First-principles data

formula; space group; case; measured; theory; remark; mean atomic volume [Å³/atom]
V3Ag; Pm-3n, No. 223; -; -; r2SCAN; doubtful; 14.3
Ge2Si; P3m1, No. 156; -; -; PET-MAD-S 1.6 (machine-learned potential); -; 21.9
MgSnBr6; R-3, No. 148; -3% biaxial strain in the (0001) plane; -; SevenNet-0 (machine-learned potential); -; 29.6
Ba3MgO4; Cmmm, No. 65; -; -; PBEsol; -; 18.3
SnPb5S2Te4; Cm, No. 8; -; -; PET-OMAD-S (machine-learned potential); -; 30.5
ordered Cs0.5Li0.5I; P4/nmm, No. 129; -; -; r2SCAN; -; 42.1
SrZrSi2O7; C2, No. 5; +2% biaxial strain in the (001) plane; unstrained SrZrSi2O7 (P21/c): volume = 13.28 Å³/atom (295 K, diffraction); PET-OMAD-S (machine-learned potential); -; 13.1
Pt2CdAl; P4/mmm, No. 123; -; -; r2SCAN+D3(BJ)-ATM+SOC; -; 15.5
BaCaAuP; F-43m, No. 216; -; -; SevenNet-l3i5 (machine-learned potential); -; 27.4
Cd2AgInS4; Cm, No. 8; -; -; PET-OMAD-S (machine-learned potential); -; 24.3
B1 cadmium monosulfide; -; +3% uniaxial strain along [001]; unstrained CdS (F-43m): volume = 24.81 Å³/atom (diffraction); r2SCAN; -; 20.6
BaSrCrTaO6; F-43m, No. 216; -; -; MACE-MPA-0 (machine-learned potential); not the ground state; 13.3
ordered CdSe0.6Te0.4; Imm2, No. 44; -0.8% biaxial strain in the (010) plane; -; HSE06; -; 31.1
ScGe2; Cmcm; +3.6% uniaxial strain along [001]; -; PBEsol; -; 18.1
Mg5ZnO6; P4/mmm; -; -; vdW-DF2; -; 10.2
ordered Mg0.75Zn0.25O; Imm2, No. 44; at 8 GPa; -; rigid-ion Morse (force field); -; 10.6
ScAgZnSn; Pmmm, No. 47; -; -; r2SCAN; -; 19.2
Mn3Co; P63/mmc, No. 194; -; -; r2SCAN; doubtful: a missing or small moment may come from starting with too little spin, or none; 10.2
SnGe4Si; Imm2, No. 44; at 1.5 GPa; -; rMS-RPBEl; -; 24.1
Y2MnFe3Al4C2; Fmmm, No. 69; -; -; r2SCAN; -; 13.7
LiTiZnGa; Pmmm, No. 47; -; -; r2SCAN; -; 15.0
LaTaO4; I41/a; +2.4% biaxial strain in the (001) plane; unstrained LaTaO4 (Cmc21): volume = 13.61 Å³/atom (diffraction); HSE06; -; 14.5
CoSn2 (cobalt distannide); I4/mcm, No. 140; +1.5% uniaxial strain along [110]; unstrained CoSn2 (I4/mcm): volume = 18.42 Å³/atom (diffraction); LDA; -; 17.5
TaNb3CN3; P3m1; -; -; PBEsol; -; 13.0